DFT results

Crystal & Symmetry & Case & Theory & Remark & Result & measured \\
\hline
N6 Nb2 Ti1 Zr3 & Pm & +1% uniaxial strain parallel to [100] & DFT-PBE & - & mean density of states in a window of roughly ±0.4 eV centred on E_F 0.387 states/eV per atom; total energy per atom referenced to zero strain 1.118 meV per atom; uniaxial normal stress (compression negative) 3.371 GPa & - \\
PdNiZn2 & P4/mmm & - & DFT-r2SCAN & - & mean density of states in a window of roughly ±0.2 eV centred on E_F 0.399 states/eV per atom; mean Fermi speed 6.178 10⁵ m/s & - \\
Mo2 S3 Te1 & Imm2 & P = 4 GPa & vdW-DF-cx & - & reciprocal of the direction-averaged inverse hole effective mass 2.336 m_e & - \\
cubic hafnium dioxide & - & - & DFT-r2SCAN & - & computed bandgap energy 4.29 eV & HfO2 (monoclinic, P21/c): band gap 5.7 eV \\
rutile (titania) & - & +1% uniaxial strain parallel to [001] & MACE-MPA-0 (machine-learned potential) & - & total energy per atom referenced to zero strain 1.122 meV per atom; uniaxial normal stress (compression negative) 3.363 GPa & - \\
Si5C & I-4m2 & -2% uniaxial strain along [001] & GFN1-xTB (tight binding) & - & computed bandgap energy 0.00 eV & - \\
Mg2Cd2SSeTe2 & Pmm2 & - & DFT-r2SCAN & - & atomic volume 29.8 Å³ per atom & - \\
MgNiH2 & P4/mmm & - & PET-OMAD-S (machine-learned potential) & - & atomic volume 8.3 Å³ per atom & - \\
manganese gallium nitride & Pm-3m & - & DFT-PBEsol & - & mean density of states in a window of roughly ±0.2 eV centred on E_F 0.714 states/eV per atom; spin polarization near E_F -30.59 %; maximum atom-resolved spin moment 0.997 Bohr magnetons & ordered moment 2.34 μB (cubic, for Mn, 4.2 K) \\
Cd3 Mg3 S5 Se1 & P3m1 & - & MACE-MPA-0 (machine-learned potential) & - & bulk elastic modulus 52 GPa & - \\
Ti6GaSn & P-6m2 & - & SevenNet-l3i5 (machine-learned potential) & without LO-TO splitting & highest-frequency Γ mode without LO–TO splitting 245 1/cm & - \\
Ba2SnPbO6 & P4/mmm & P4/mmm order with 33% unlike pairs & DFT-PBE & - & atomic volume 15.5 Å³ per atom & - \\
Co4 Ge1 Si3 & R3 & - & DFT-PBE & - & lowest optical-branch frequency at the BZ center (negative for an imaginary mode) 172.0 1/cm & - \\
Al3 Ga1 N6 Sc2 & Cm & - & MACE-MPA-0 (machine-learned potential) & - & heat of formation -1.32 eV/atom & - \\
Cs1 I6 Rb1 Te1 & F-43m & +1.5% uniaxial strain parallel to [001] & DFT (LDA) & - & atomic volume 41.3 Å³ per atom & - \\
Pt2S3Se & - & sheet & DFT-PBE & - & computed direct band gap 1.678 eV & - \\
pyrochlore Y2Mn2O7 & - & +1% (110) biaxial strain & DFT-PBEsol & doubtful & reciprocal of the direction-averaged inverse hole effective mass 1.867 m_e & - \\
sulphur & P3121 & - & PBE+D3(BJ) & - & calculated density 2.234 g/cc; mean nearest-neighbour distance 2.077 Å; cell length c 4.411 Å; ⟨d⟩ from the S site to its 2 NNs 2.077 Å & S (α, orthorhombic, Fddd): density 2 g/cm³ \\
rock-salt GaN & Fm-3m & - & DFT-PBE & - & isotropic shear modulus μ (Hill approximation) 140.7 GPa; Young's modulus (Voigt–Reuss–Hill average) 345.6 GPa; C11 318.8 GPa; C12 158.3 GPa; C44 204.9 GPa & GaN (P63mc): Young's modulus 290 GPa; GaN (wurtzite, P63mc): shear modulus 121 GPa (single crystal, indentation) \\
FeCoPdNi & Pmm2 & - & DFT-PBEsol & - & computed bandgap energy 0.00 eV & - \\
TaWCo6 & P4/mmm & -3.6% biaxial strain in the (001) plane & SevenNet-0 (machine-learned potential) & - & total energy per atom referenced to zero strain 28.52 meV per atom; mean biaxial stress (tension positive) -12.03 GPa & - \\
In1 Na5 S4 & P21/m & +1.5% (010) biaxial strain & PBE0@PBE & - & computed direct band gap 3.740 eV & - \\
LiNbO3 & P21/c & +1.5% uniaxial strain along [010] & DFT-PBEsol & - & atomic volume 12.0 Å³ per atom & unstrained LiNbO3 (R3c): volume 10.62 Å³/atom (300 K, diffraction) \\
Hf1 In3 N4 & Pm-3m & - & DFT-PBEsol & - & mean density of states in a window of roughly ±0.2 eV centred on E_F 0.258 states/eV per atom; isotropic shear modulus μ (Hill approximation) 67.86 GPa; Young's modulus (Voigt–Reuss–Hill average) 181.1 GPa; C11 299.1 GPa; C12 123.5 GPa; C44 57.08 GPa & - \\
Ge2ZrTiO6 & P4mm & - & DFT-PBE & - & atomic volume 13.9 Å³ per atom & - \\
Hf1 N8 Si5 & I-4 & - & TPSS & - & computed bandgap energy 3.50 eV & - \\
Co1 F5 Mg1 & C2/c & - & DFT-r2SCAN & - & magnetic moment 0.00 μB/atom & - \\
Fe7 Ni1 & C2/m & (001)-plane biaxial strain: +2%, cell clamped out of plane & DFT-PBE & - & mean density of states in a window of roughly ±0.2 eV centred on E_F 0.896 states/eV per atom; spin polarization near E_F 2.60 %; maximum atom-resolved spin moment 2.377 Bohr magnetons & - \\
cubic indium(III) phosphide & F-43m & - & HSE06@PBE & - & computed direct band gap 1.114 eV & band gap 1.35 eV (300 K) \\
BaTiO3 & Amm2 & +1% uniaxial strain along [010] & DFT-r2SCAN & - & computed direct band gap 3.511 eV & unstrained BaTiO3 (tetragonal, P4mm): smallest direct gap 3.13 eV (single crystal, 298 K, from k^2 extrapolation, optical absorption edge) \\
B-Ta2O5 & C2/c & - & HSE06@PBE & - & computed bandgap energy 5.01 eV & Ta2O5 (phase not stated): band gap 4.0 eV (n-type) \\
C5 Si4 Sn1 & R3m & - & PET-OMat-S (machine-learned potential) & - & C44 132.9 GPa; Poisson's ratio (Voigt–Reuss–Hill average) 0.167; theoretical Vickers hardness (H_v, empirical model) 23.17 GPa; polycrystalline P-wave velocity 9.599 km s⁻¹; aggregate shear-wave velocity V_S 6.070 km s⁻¹; elastic-constant Debye temperature T_D 878.2 K & - \\